{"formula": "monoclinic Sr2Mg2Ag2Si3Ge", "sg": "C2, No. 5", "xc": "PET-MAD-S 1.6 (machine-learned potential)", "shear modulus (Hill average) [GPa]": 43.07, "Young's modulus (Hill average) [GPa]": 104.3, "Poisson's ratio (Hill average)": 0.211, "longitudinal speed of sound in a polycrystal [km/s]": 5.039, "transverse speed of sound in a polycrystal [km/s]": 3.048, "elastic Debye temperature [K]": 361.5}
{"formula": "monoclinic Nb4VCrC2N4", "sg": "Cm, No. 8", "xc": "PET-OMat-S (machine-learned potential)", "shear modulus (Hill average) [GPa]": 184.5, "Young's modulus (Hill average) [GPa]": 460.7, "highest zone-centre vibration of the computed cell [cm⁻¹]": 686.0, "energy of mixing from Nb2VCN2 and Nb2CrCN2 in the Amm2 structure [meV/atom]": -2.657, "Poisson's ratio (Hill average)": 0.248, "longitudinal speed of sound in a polycrystal [km/s]": 8.647}
{"formula": "trigonal InGa3N3As", "sg": "P3m1, No. 156", "xc": "PET-OMat-S (machine-learned potential)", "shear modulus (Hill average) [GPa]": 52.57, "Young's modulus (Hill average) [GPa]": 135.6, "elastic constant C11 [GPa]": 169.4, "elastic constant C12 [GPa]": 72.58, "elastic constant C13 [GPa]": 66.73, "elastic constant C33 [GPa]": 218.0}
{"formula": "orthorhombic Ga3In2As4Sb", "sg": "Imm2, No. 44", "xc": "PBEsol", "shear modulus (Hill average) [GPa]": 31.37, "Young's modulus (Hill average) [GPa]": 79.90, "Poisson's ratio (Hill average)": 0.274, "Vickers hardness (empirical estimate) [GPa]": 4.737, "longitudinal speed of sound in a polycrystal [km/s]": 4.277, "transverse speed of sound in a polycrystal [km/s]": 2.388}
{"formula": "hexagonal Zr2PtPdGa2", "sg": "P-6m2, No. 187", "xc": "PET-OMAD-S (machine-learned potential)", "shear modulus (Hill average) [GPa]": 47.92, "Young's modulus (Hill average) [GPa]": 128.2, "elastic constant C11 [GPa]": 254.2, "elastic constant C12 [GPa]": 114.6, "elastic constant C13 [GPa]": 103.1, "elastic constant C33 [GPa]": 126.3}
{"formula": "tetragonal BaFe2Sb2", "sg": "I4/mmm, No. 139", "xc": "PET-OMat-S (machine-learned potential)", "remark": "not the ground state", "shear modulus (Hill average) [GPa]": 24.76, "Young's modulus (Hill average) [GPa]": 64.85, "elastic constant C11 [GPa]": 109.9, "elastic constant C12 [GPa]": 31.58, "elastic constant C13 [GPa]": 49.12, "elastic constant C33 [GPa]": 55.61}
{"formula": "tetragonal La2NiCuC", "sg": "P4/mmm, No. 123", "xc": "HSE06", "shear modulus (Hill average) [GPa]": 35.75, "Young's modulus (Hill average) [GPa]": 94.20, "elastic constant C11 [GPa]": 155.0, "elastic constant C12 [GPa]": 37.12, "elastic constant C13 [GPa]": 46.86, "elastic constant C33 [GPa]": 212.4}
{"formula": "orthorhombic BaAu2SnSe4", "sg": "I222, No. 23", "xc": "PET-MAD-S 1.6 (machine-learned potential)", "shear modulus (Hill average) [GPa]": 10.36, "Young's modulus (Hill average) [GPa]": 28.04, "Poisson's ratio (Hill average)": 0.353, "longitudinal speed of sound in a polycrystal [km/s]": 2.578, "transverse speed of sound in a polycrystal [km/s]": 1.229, "elastic Debye temperature [K]": 133.6}
{"formula": "tetragonal NbTiSi", "sg": "I4/mmm, No. 139", "xc": "PET-OMat-S (machine-learned potential)", "shear modulus (Hill average) [GPa]": 90.99, "Young's modulus (Hill average) [GPa]": 229.1, "elastic constant C11 [GPa]": 238.8, "elastic constant C12 [GPa]": 122.8, "elastic constant C13 [GPa]": 95.64, "elastic constant C33 [GPa]": 325.6}
{"formula": "tetragonal NiNbAl2", "sg": "P4/mmm, No. 123", "xc": "PET-OMat-S (machine-learned potential)", "shear modulus (Hill average) [GPa]": 82.90, "Young's modulus (Hill average) [GPa]": 208.8, "elastic constant C11 [GPa]": 229.7, "elastic constant C12 [GPa]": 103.6, "elastic constant C13 [GPa]": 100.5, "elastic constant C33 [GPa]": 234.2}
{"formula": "tetragonal MgCaTe2", "sg": "P4/mmm, No. 123", "xc": "PBEsol", "shear modulus (Hill average) [GPa]": 27.35, "Young's modulus (Hill average) [GPa]": 68.04, "elastic constant C11 [GPa]": 79.79, "elastic constant C12 [GPa]": 34.05, "elastic constant C13 [GPa]": 18.89}
{"formula": "Ni3Au2Bi", "sg": "P-6m2", "xc": "SevenNet-0 (machine-learned potential)", "shear modulus (Hill average) [GPa]": 31.45, "Young's modulus (Hill average) [GPa]": 86.59, "elastic constant C11 [GPa]": 163.9, "elastic constant C12 [GPa]": 109.6, "elastic constant C13 [GPa]": 76.18, "elastic constant C33 [GPa]": 199.4}
{"formula": "Ti4MoWAl6", "sg": "C2/m", "xc": "PET-OMat-S (machine-learned potential)", "shear modulus (Hill average) [GPa]": 67.53, "Young's modulus (Hill average) [GPa]": 173.0, "Poisson's ratio (Hill average)": 0.281, "longitudinal speed of sound in a polycrystal [km/s]": 6.330, "transverse speed of sound in a polycrystal [km/s]": 3.494, "elastic Debye temperature [K]": 461.6}
{"formula": "tetragonal TaAs", "sg": "I41md, No. 109", "case": "external pressure of 8 GPa", "xc": "PET-OMAD-S (machine-learned potential)", "shear modulus (Hill average) [GPa]": 100.4, "Young's modulus (Hill average) [GPa]": 260.5, "elastic constant C11 [GPa]": 335.3, "elastic constant C12 [GPa]": 194.9, "elastic constant C13 [GPa]": 157.3, "elastic constant C33 [GPa]": 268.7}
{"formula": "rhombohedral Ga5P2As2Sb", "sg": "R3m, No. 160", "xc": "PET-OMAD-S (machine-learned potential)", "shear modulus (Hill average) [GPa]": 35.85, "Young's modulus (Hill average) [GPa]": 90.86, "elastic constant C11 [GPa]": 118.3, "elastic constant C12 [GPa]": 41.52, "elastic constant C13 [GPa]": 33.44, "elastic constant C33 [GPa]": 132.5}
{"formula": "trigonal In3As2S", "sg": "P-3m1, No. 164", "xc": "SevenNet-l3i5 (machine-learned potential)", "shear modulus (Hill average) [GPa]": 19.02, "Young's modulus (Hill average) [GPa]": 51.11, "elastic constant C11 [GPa]": 77.48, "elastic constant C12 [GPa]": 46.10, "elastic constant C13 [GPa]": 40.84, "elastic constant C33 [GPa]": 79.59}
{"formula": "tetragonal AgIn3P2Te2", "sg": "P-4m2, No. 115", "xc": "PET-MAD-S 1.6 (machine-learned potential)", "shear modulus (Hill average) [GPa]": 19.39, "Young's modulus (Hill average) [GPa]": 51.71, "elastic constant C11 [GPa]": 83.60, "elastic constant C12 [GPa]": 26.69, "elastic constant C13 [GPa]": 42.96, "elastic constant C33 [GPa]": 72.84}
{"formula": "rhombohedral Cd2Zn5S7", "sg": "R3m, No. 160", "xc": "PET-MAD-S 1.6 (machine-learned potential)", "shear modulus (Hill average) [GPa]": 26.04, "Young's modulus (Hill average) [GPa]": 69.41, "elastic constant C11 [GPa]": 103.7, "elastic constant C12 [GPa]": 52.10, "elastic constant C13 [GPa]": 44.81, "elastic constant C33 [GPa]": 133.1}
{"formula": "Al6As5Sb", "sg": "Pmm2", "xc": "PET-OMat-S+D3(BJ) (machine-learned potential)", "shear modulus (Hill average) [GPa]": 37.33, "Young's modulus (Hill average) [GPa]": 94.96, "Poisson's ratio (Hill average)": 0.272, "Vickers hardness (empirical estimate) [GPa]": 5.637, "longitudinal speed of sound in a polycrystal [km/s]": 5.573, "transverse speed of sound in a polycrystal [km/s]": 3.120}
{"formula": "tetragonal ScNaF4", "sg": "P4/mmm, No. 123", "xc": "SevenNet-0 (machine-learned potential)", "shear modulus (Hill average) [GPa]": 39.12, "Young's modulus (Hill average) [GPa]": 100.6, "elastic constant C11 [GPa]": 171.0, "elastic constant C12 [GPa]": 84.07, "elastic constant C13 [GPa]": 27.30, "elastic constant C33 [GPa]": 117.2}
{"formula": "tetragonal Zr2HfGeO8", "sg": "I-4, No. 82", "xc": "r²SCAN", "shear modulus (Hill average) [GPa]": 54.02, "Young's modulus (Hill average) [GPa]": 149.9, "highest zone-centre vibration of the computed cell [cm⁻¹]": 762.8, "energy of mixing from ZrGeO4 and ZrHfO4 in the I41/a structure [meV/atom]": -11.77, "Poisson's ratio (Hill average)": 0.388}
{"formula": "orthorhombic Ga2AlSb2As", "sg": "Imm2, No. 44", "xc": "SevenNet-0 (machine-learned potential)", "shear modulus (Hill average) [GPa]": 19.14, "Young's modulus (Hill average) [GPa]": 50.67, "Poisson's ratio (Hill average)": 0.323, "Vickers hardness (empirical estimate) [GPa]": 2.891, "longitudinal speed of sound in a polycrystal [km/s]": 3.891, "transverse speed of sound in a polycrystal [km/s]": 1.988}
{"formula": "AgAlGeSeS3", "sg": "P1", "xc": "MACE-MPA-0 (machine-learned potential)", "shear modulus (Hill average) [GPa]": 16.42, "Young's modulus (Hill average) [GPa]": 42.50, "highest zone-centre vibration of the computed cell [cm⁻¹]": 413.1, "energy of mixing from AgAlGeSe4 and AgAlGeS4 in the I-4 structure [meV/atom]": 5.760, "Poisson's ratio (Hill average)": 0.294, "longitudinal speed of sound in a polycrystal [km/s]": 3.824}
{"formula": "rhombohedral In8PAs3Sb4", "sg": "R3m, No. 160", "xc": "PBEsol", "shear modulus (Hill average) [GPa]": 23.39, "Young's modulus (Hill average) [GPa]": 60.51, "elastic constant C11 [GPa]": 84.46, "elastic constant C12 [GPa]": 32.40, "elastic constant C13 [GPa]": 28.43, "elastic constant C33 [GPa]": 92.05}
{"formula": "Ba3Au2Cd2As4", "sg": "P-3m1", "xc": "MACE-MPA-0 (machine-learned potential)", "shear modulus (Hill average) [GPa]": 28.06, "Young's modulus (Hill average) [GPa]": 71.13, "elastic constant C11 [GPa]": 101.6, "elastic constant C12 [GPa]": 34.96, "elastic constant C13 [GPa]": 30.50, "elastic constant C33 [GPa]": 71.49}
{"formula": "BaVPO6", "sg": "P312", "xc": "PET-OMAD-S (machine-learned potential)", "shear modulus (Hill average) [GPa]": 48.41, "Young's modulus (Hill average) [GPa]": 127.8, "elastic constant C11 [GPa]": 247.6, "elastic constant C12 [GPa]": 121.5, "elastic constant C13 [GPa]": 59.41, "elastic constant C33 [GPa]": 147.4}
{"formula": "ScGaAl2N4", "sg": "P4mm", "xc": "PET-MAD-S 1.6 (machine-learned potential)", "shear modulus (Hill average) [GPa]": 171.1, "Young's modulus (Hill average) [GPa]": 411.8, "elastic constant C11 [GPa]": 507.2, "elastic constant C12 [GPa]": 47.08, "elastic constant C13 [GPa]": 149.9, "elastic constant C33 [GPa]": 375.3}
{"formula": "hexagonal NbCoSi", "sg": "P-62m, No. 189", "xc": "MACE-MPA-0 (machine-learned potential)", "shear modulus (Hill average) [GPa]": 106.8, "Young's modulus (Hill average) [GPa]": 275.6, "elastic constant C11 [GPa]": 316.6, "elastic constant C12 [GPa]": 142.8, "elastic constant C13 [GPa]": 185.5, "elastic constant C33 [GPa]": 325.2}
{"formula": "cubic TiOs2Ge", "sg": "Fm-3m, No. 225", "xc": "HSE06", "shear modulus (Hill average) [GPa]": 151.8, "Young's modulus (Hill average) [GPa]": 388.2, "elastic constant C11 [GPa]": 513.0, "elastic constant C12 [GPa]": 182.5, "elastic constant C44 [GPa]": 143.4, "Poisson's ratio (Hill average)": 0.279}
{"formula": "cubic HgTe", "sg": "F-43m, No. 216", "xc": "PBEsol", "shear modulus (Hill average) [GPa]": 13.79, "Young's modulus (Hill average) [GPa]": 37.32, "elastic constant C11 [GPa]": 52.61, "elastic constant C12 [GPa]": 37.27, "elastic constant C44 [GPa]": 20.42, "Poisson's ratio (Hill average)": 0.353, "expt.": "shear modulus 14.7 GPa, Young's modulus 39.4 GPa (290 K, Hill average from single-crystal stiffnesses), C11 53.86 GPa (single crystal, 290 K, ultrasonic), C12 38.1 GPa (zincblende, 290 K), C44 20.5 GPa (zincblende, 300 K), Poisson's ratio 0.344 (isotropic average of measured elastic constants)"}
{"formula": "cubic Rb2KIrO6", "sg": "Fm-3m, No. 225", "xc": "SevenNet-0 (machine-learned potential)", "shear modulus (Hill average) [GPa]": 6.47, "Young's modulus (Hill average) [GPa]": 18.20, "elastic constant C11 [GPa]": 69.46, "elastic constant C12 [GPa]": 13.80, "elastic constant C44 [GPa]": 0.81, "Poisson's ratio (Hill average)": 0.406}
{"formula": "cubic ScZrZn2", "sg": "Fm-3m, No. 225", "xc": "MACE-MPA-0 (machine-learned potential)", "shear modulus (Hill average) [GPa]": 45.04, "Young's modulus (Hill average) [GPa]": 113.1, "elastic constant C11 [GPa]": 105.1, "elastic constant C12 [GPa]": 63.24, "elastic constant C44 [GPa]": 74.72, "Poisson's ratio (Hill average)": 0.256}